Compound & Symmetry & Case & Method & Result & lab value \\
\hline
AuBaPb3 & #107 & - & DFT (r2SCAN) & ħω_p (r²SCAN) 4.75 eV; r2SCAN resistivity of a square wire of width 8 nm at 300 K 37.0 μΩ·cm; ρph(77 K) from Ziman's formula with r2SCAN 7.17 μΩ·cm; phonon-limited temperature coefficient of resistivity α (r2SCAN, 300 K) 0.34 % per K; Drude relaxation time at 300 K (r2SCAN) 7.2 fs; ρ_max/ρ_min over crystal directions 6.00 & - \\
BCaN & #12 & - & phonons alone in PBEsol, at 300 K & electron λ_mfp(300 K) 9.6 nm & - \\
Ga2N4TiZn & #111 & temperature: 300 & DFT (r2SCAN) & lattice thermal conductivity along the most conductive direction at 300 K (BTE, r2SCAN) 64.72 W/mK; mean κ_lat at 300 K with no phonon–isotope scattering (r2SCAN phonon BTE) 66.81 W/mK; Γ_4ph/Γ_total of heat-carrying phonons at 300 K (r2SCAN, BTE) 4 %; MFP below which phonons contribute 50% of κ_lat at 300 K (r²SCAN, BTE) 248.5 nm & - \\
Ca4MgRh6Sb6 & Im-3m & - & PBEsol, at 300 K with vibrations & vibrationally corrected PBEsol equilibrium volume at 300 K 20.50 Å³/atom & - \\
NaS2Sc & #166 & - & r2SCAN+rVV10 & V/N 19.8 Å³/atom & - \\
B3Ca4NaO9 & #5 & - & DFT (r2SCAN) & V/N 11.6 Å³/atom & B3Ca4NaO9 (Ama2): volume 11.50 Å³/atom (295 K, diffraction) \\
HfLu2Se4 & #65 & - & r2SCAN+rVV10 & V/N 23.8 Å³/atom & - \\
bismuth sulfobromide (BiSBr) & #12 & - & hybrid DFT (HSE06) & calculated energy band gap 2.15 eV & BiSBr (Pnma): optical gap 1.96 eV (optical absorption) \\
RbB6 & Pm-3m & - & PBEsol, quasi-harmonic to first order & average linear thermal expansion coefficient at 300 K (PBEsol) 5.2 ×10⁻⁶ K⁻¹; linear thermal expansivity α averaged from 300 K to 1000 K using the PBEsol functional 7.6 ×10⁻⁶ K⁻¹; PBEsol Grüneisen parameter γ at 300 K 0.90 & - \\
Li5N3Ni3 & #189 & wavelength: 633, thickness: 10 & PBE, from the optical spectrum & Drude plasma frequency 4.87 eV & - \\
zincblende beryllium oxide & - & - & PBEsol, quasi-harmonic to first order & average linear thermal expansion coefficient at 300 K (PBEsol) 4.8 ×10⁻⁶ K⁻¹; linear thermal expansivity α averaged from 300 K to 1000 K using the PBEsol functional 8.2 ×10⁻⁶ K⁻¹; PBEsol Grüneisen parameter γ at 300 K 0.97 & BeO (P63mc): linear thermal expansion coefficient 9 10⁻⁶/K (average value); BeO (bromellite, P63mc): Grüneisen parameter 1.27 (298 K) \\
F6InK3 & #148 & - & DFT (r2SCAN) & static k value 6.5 & - \\
Cl6Rb2Se & #225 & - & r2SCAN+rVV10 & effective hole mass mh* along the direction of largest mass 2.27 m_e; energy separation between the highest and second-highest valence bands at the VBM k-point 0.75 eV; minimum energy separation to the next conduction band for states near the CBM 1.00 eV; closest approach in energy of the top valence band to the next lower band around the VBM 0.33 eV; energy separation between the CBM and the opposite-spin conduction band edge 0.00 eV; energy separation between the VBM and the opposite-spin valence band edge 0.00 eV & - \\
CaF2I2Sr & #99 & - & the Bethe-Salpeter equation (on r2SCAN's bands) & BSE binding energy of the lowest singlet exciton 0.673 eV; energy offset ΔE of the lowest optically bright exciton from the lowest singlet state 0.000 meV; first bright exciton's total oscillator strength 2.17 per nm³; oscillator strength of the first bright exciton along its strongest polarization direction 3.3 per nm³; E(S1) − E(T1) 141.2 meV & - \\
LaRu2Si2 & I4/mmm & - & a learned potential, quasi-harmonic to first order, on a structure that the potential relaxed and DFT didn't & direction-averaged linear CTE at 300 K (MLIP) 6.9 ×10⁻⁶ K⁻¹; average coefficient of linear thermal expansion between 300 and 1000 K from a machine-learned interatomic potential 7.4 ×10⁻⁶ K⁻¹; Grüneisen γ (300 K, ML potential) 1.30; thermal pressure coefficient at 300 K from a machine-learning potential 2.71 MPa/K; linear thermal expansion coefficient along the a axis at 300 K from a machine-learning potential 4.2 ×10⁻⁶ K⁻¹; linear thermal expansion coefficient along the b axis at 300 K from a machine-learned potential 4.2 ×10⁻⁶ K⁻¹ & - \\
CdSnYb & #189 & - & DFT (r2SCAN) & heat of formation -0.57 eV per atom & - \\